Calculated properties

monoclinic ordered Sn$_{0.5}$Ge$_{0.5}$S (No. 11), at the lattice parameters of SnGeSe$_2$ by HSE06@PBE -> calculated band gap 1.86 eV
trigonal ordered CdSe$_{0.5}$Te$_{0.5}$ (No. 156), biaxially strained by +1.6% in the (0001) plane by HSE06@PBE -> calculated band gap 0.84 eV
alpha-BeCl2 (Ibam) by DFT (PBEsol) -> calculated band gap 6.35 eV
Zr3Mo3C2N4 (P-3m1) by r²SCAN+D3(BJ)-ATM -> calculated band gap 0.00 eV
hexagonal In$_2$GaAlO$_6$ (No. 187) by GW (G0W0 from PBE) -> calculated band gap 3.07 eV
AlAs, biaxially strained by -4.5% in the (001) plane by GW (G0W0 from PBE) -> calculated band gap 1.69 eV [expt.: unstrained AlAs (F-43m): band gap = 2.16 eV (approximate)]
orthorhombic Ti$_3$V$_2$N$_5$ (No. 71) by DFT (PBEsol) -> calculated band gap 0.00 eV
loellingite FeAs$_2$ by GW (G0W0 from PBE) -> calculated band gap 0.51 eV [expt.: band gap = 0.22 eV (298 K)]
monoclinic LaBO$_3$, ε = +2% along [001], all other strain components zero by DFT (PBE) -> calculated band gap 4.00 eV
hexagonal ordered InTe$_{0.5}$Se$_{0.5}$ (No. 187) by PBEsol+D3 -> calculated band gap 0.00 eV
rhombohedral InGa$_2$Al$_2$N$_5$ (No. 160), under biaxial strain of -2.4% in the (11-20) plane, other dimensions fixed by WC -> calculated band gap 1.20 eV
cubic CsZnF$_3$ (No. 221) by r2SCAN meta-GGA -> calculated band gap 4.62 eV
orthorhombic ZrTa$_3$Si$_4$ (No. 25) by rev-vdW-DF2 -> calculated band gap 0.00 eV
monoclinic ordered K0.5Na0.5Pt2Se1.5S1.5 (Cm, #8), -0.8% equibiaxial strain in (001) by HSE06@PBE -> calculated band gap 1.79 eV
alpha-Si$_3$N$_4$ by DFT (PBE) -> calculated band gap 4.66 eV [expt.: optical gap = 5.6 eV (powder, diffuse reflectance edge)]
B1 AgCl, at 1 GPa by GW (G0W0 from PBE) -> calculated band gap 2.17 eV [expt.: AgCl (Fm-3m) at ambient pressure: band gap = 3.2 eV (indirect)]